Simulation summary

With PBEsol, we obtain for ε-TiH₂ (biaxial ε_∥ = +1%, (110) plane) an out-of-plane strain normal to (110) of -1.677 %.
With HSE06@PBE, we obtain for K₂SnBr₆ [P2₁/c, #14] (biaxial ε_∥ = -1%, (001) plane) a calculated E_g of 2.85 eV.
Experimentally, AgAsO3 (Pca21) has a volume of 13.57 Å³/atom (diffraction). With SevenNet-l3i5 (machine-learned potential), we obtain for AgAsO3 [R3m] an atomic volume of 15.9 Å³ per atom.
With PBE+D3(BJ), we obtain for LiLaPbP₂ [Pmmm, #47] a DOS within ~0.2 eV of E_F of 0.297 states/eV per atom.
Calculations on GeSi3O8 [Immm] (at 6 GPa) with PBE0@PBE yield a calculated E_g of 6.94 eV.
In the lab, BaZr0.5Sn0.5O3 (alloy, Pm-3m) at ambient pressure shows a band gap of 4.2 eV (UV-vis diffuse reflectance at room temperature). Calculations on Ba2ZrSnO6 [P4/mmm] (at 6 GPa) with HSE06@PBE yield a calculated direct gap E_g,dir of 5.380 eV.
Calculations on SnGe3O8 [R-3] with TPSS yield a CBM effective mass of 0.16 m0.
Calculations on Au₃In₅Sn₃Sb [Amm2, #38] with PET-OMat-S (machine-learned potential) yield an atomic volume of 27.3 Å³ per atom.
With PBE, we obtain for Co₂Hg₃Cd [Cmmm, #65] a highest spin magnetic moment among all atomic sites of 1.160 Bohr magnetons.
With PBE, we obtain for CaZnO2 [P3m1] a relative permittivity ε_r (electronic contribution, averaged over directions) of 4.069 and a long-wavelength refractive index n_∞ averaged over polarisation directions of 2.017.
With PBE, we obtain for WS₃ [P6/mmm, #191] a c33 of 198.5 GPa and a c44 of 18.05 GPa.
Calculations on Rb₂AgTaS₄ [Fddd, #70] (at the lattice parameters of Cs₂AgTaS₄) with HSE06@PBE yield a calculated direct gap E_g,dir of 3.684 eV.
Calculations on Pb₂SnSe₃ [P3̄m1, #164] with PBEsol yield a bulk modulus B of 55 GPa.
With PBE, we obtain for NiSn₈Sb [C222, #21] a formation energy per atom of 0.04 eV/atom.
Calculations on a sheet of Ti2Sn2TeS3Se4 with PBE yield a mean distance to the closest neighbouring atom of 2.544 angstrom, a height difference Δz between the highest and lowest atoms of 3.432 angstrom, a cell length a of 7.251 angstrom, a b lattice parameter of 13.27 angstrom and a mean bond length between the Ti site and its 6 nearest neighbours of 2.566 angstrom.
With MACE-MPA-0 (machine-learned potential), we obtain for Al₂PAs [R3m, #160] (remark: without LO-TO splitting) a highest optical phonon frequency at Γ of 396 cm-1.
With PBE, we obtain for SnTe₂ [Fd3̄m, #227] a DOS within ~0.4 eV of E_F of 0.621 states/eV per atom.
With PBEsol, we obtain for WNb₃Mo₂C₃ [P3m1, #156] (remark: doubtful: it includes the strain energy of another functional's geometry) a formation energy per atom of -0.36 eV/atom.
Calculations on ZrTiSe₄ [P2/m, #10] ((100) biaxial strain, ε_∥ = +1.5%, ε_⊥ = 0) with PBE+D3(BJ) yield a DOS within ~0.2 eV of E_F of 0.194 states/eV per atom, a strain energy of 3.850 meV atom⁻¹ and a direction-averaged in-plane stress σ_ip (positive for tension) of 1.917 GPa.
Calculations on Ge₂STe [Cm, #8] (biaxial ε_∥ = -2.25%, (100) plane) with LDA yield an atomic volume of 21.8 Å³ per atom.
Calculations on Sc₄In₃N₇ [C2/m, #12] with PBEsol yield an atomic volume of 11.8 Å³ per atom.
In the lab, unstrained BaTiO3 (tetragonal, P4mm) shows a band gap of 3.2 eV (approximate). Calculations on tetragonal BaTiO₃ [P4mm, #99] (biaxial ε_∥ = +0.75%, (001) plane) with GW (G0W0 from PBE) yield a calculated E_g of 3.27 eV.
Calculations on H₄ScNF₄ [I4/mcm, #140] (at 2 gigapascals) with PBE+D3(BJ) (remark: doubtful) yield a hole effective mass (harmonic mean over directions) of 1.568 m0.
With PBE, we obtain for LaAuSi [I4₁md, #109] a density ρ of 8.580 g/cm³, a mean distance to the closest neighbouring atom of 2.762 angstrom, a cell length a of 4.312 angstrom, a lattice constant c of 15.15 angstrom and a mean bond length between the Au site and its 3 nearest neighbours of 2.507 angstrom.